Calculated properties

Crystal  Space group  Case  experiment  Method  Remark  Result
NbCoCu4  F-43m  -  -  DFT-r2SCAN  -  a 6.652 Å; crystallographic density D_x 9.162 g/cm3; average nearest-neighbor distance ⟨d_NN⟩ 2.479 Å; shortest Nb nearest-neighbour distance 2.759 Å; longest Nb–X distance (X = first-shell neighbor) 2.880 Å
TiPt7  I4/mmm, No. 139  -  -  DFT-r2SCAN  -  a 3.933 Å; c 15.75 Å; crystallographic density D_x 19.27 g/cm3; average nearest-neighbor distance ⟨d_NN⟩ 2.743 Å; shortest Ti nearest-neighbour distance 2.729 Å; longest Ti–X distance (X = first-shell neighbor) 2.781 Å
half-Heusler titanium cobalt antimonide  F-43m, No. 216  -  a = 5.883 Å (C1b half-Heusler, X-ray powder diffraction)  DFT-PBEsol  -  a 5.817 Å; crystallographic density D_x 7.711 g/cm3; average nearest-neighbor distance ⟨d_NN⟩ 2.519 Å
Co2Ni2AgAl5  P2/m, No. 10  at 2 GPa  -  DFT-r2SCAN  -  a 6.504 Å; unit cell dimension b 2.802 Å; c 6.715 Å; crystallographic density D_x 6.491 g/cm3; average nearest-neighbor distance ⟨d_NN⟩ 2.467 Å; shortest Al nearest-neighbour distance 2.422 Å
CrFe2Rh  I4/mmm, No. 139  -  -  DFT-PBEsol  doubtful  a 3.604 Å; c 7.262 Å; crystallographic density D_x 9.384 g/cm3; average nearest-neighbor distance ⟨d_NN⟩ 2.549 Å
KNaSr2Cl6  R3, No. 146  -  -  DFT-HSE06  -  a 7.451 Å; c 19.75 Å; crystallographic density D_x 2.361 g/cm3; average nearest-neighbor distance ⟨d_NN⟩ 2.894 Å; shortest Cl nearest-neighbour distance 2.870 Å; longest Cl–X distance (X = first-shell neighbor) 3.249 Å
Ba2Ag4CuGe3  P-4m2, No. 115  -  -  DFT-r2SCAN  -  a 4.624 Å; c 10.61 Å; crystallographic density D_x 7.231 g/cm3; average nearest-neighbor distance ⟨d_NN⟩ 2.822 Å; shortest Ge nearest-neighbour distance 2.626 Å; longest Ge–X distance (X = first-shell neighbor) 2.691 Å
AgZnTe2  I-42d, No. 122  +1.5% uniaxial strain along [110]  -  DFT-r2SCAN  -  a 6.329 Å; c 11.89 Å; crystallographic density D_x 5.975 g/cm3; average nearest-neighbor distance ⟨d_NN⟩ 2.659 Å; shortest Te nearest-neighbour distance 2.631 Å; longest Te–X distance (X = first-shell neighbor) 2.743 Å
CuAlF4  P-43m, No. 215  at 4 GPa  -  DFT-r2SCAN  -  a 4.254 Å; crystallographic density D_x 3.591 g/cm3; average nearest-neighbor distance ⟨d_NN⟩ 1.729 Å; shortest Al nearest-neighbour distance 1.672 Å; longest Al–X distance (X = first-shell neighbor) 1.672 Å; relative change in volume ΔV/V_0 -5.257 %
SrPtGa2Si  I4mm, No. 107  at 7.5 GPa  -  DFT-r2SCAN  -  a 4.186 Å; c 10.49 Å; crystallographic density D_x 8.138 g/cm3; average nearest-neighbor distance ⟨d_NN⟩ 2.565 Å; shortest Si nearest-neighbour distance 2.351 Å; longest Si–X distance (X = first-shell neighbor) 2.593 Å
La4FeCuCo2Ge8  Cm  at 7.5 GPa  -  DFT-r2SCAN  -  a 8.432 Å; unit cell dimension b 8.304 Å; c 8.597 Å; crystallographic density D_x 7.818 g/cm3; average nearest-neighbor distance ⟨d_NN⟩ 2.516 Å; shortest Ge nearest-neighbour distance 2.252 Å
nevskite (BiSe)  P-3m1  -  a = 5.99 Å (298 K), density = 7.98 g/cm³  r²SCAN+D3(BJ)  -  a 4.213 Å; c 23.39 Å; crystallographic density D_x 7.977 g/cm3; average nearest-neighbor distance ⟨d_NN⟩ 2.922 Å; shortest Se nearest-neighbour distance 2.858 Å; longest Se–X distance (X = first-shell neighbor) 3.095 Å
Ti7W5  Cmmm, No. 65  -3% biaxial strain in the (001) plane  -  DFT-r2SCAN  -  a 6.243 Å; unit cell dimension b 18.56 Å; c 3.299 Å; crystallographic density D_x 10.90 g/cm3; average nearest-neighbor distance ⟨d_NN⟩ 2.708 Å; shortest Ti nearest-neighbour distance 2.675 Å
Sc2TaNbO8  Pnc2, No. 30  -1.2% biaxial strain in the (001) plane  -  DFT-r2SCAN  -  a 4.968 Å; unit cell dimension b 4.480 Å; c 12.32 Å; crystallographic density D_x 5.956 g/cm3; average nearest-neighbor distance ⟨d_NN⟩ 1.958 Å; shortest Nb nearest-neighbour distance 1.889 Å
HgZnSSe  R3m, No. 160  +1.5% biaxial strain in the (0001) plane  -  DFT-PBEsol  -  a 4.093 Å; c 20.05 Å; crystallographic density D_x 6.455 g/cm3; average nearest-neighbor distance ⟨d_NN⟩ 2.457 Å; shortest Hg nearest-neighbour distance 2.517 Å; longest Hg–X distance (X = first-shell neighbor) 2.617 Å
SrHOCl  P6_3mc, No. 186  +0.75% biaxial strain in the (11-20) plane  -  DFT-HSE06  -  a 4.178 Å; c 10.11 Å; crystallographic density D_x 3.065 g/cm3; average nearest-neighbor distance ⟨d_NN⟩ 1.821 Å; shortest H nearest-neighbour distance 0.966 Å; longest H–X distance (X = first-shell neighbor) 0.966 Å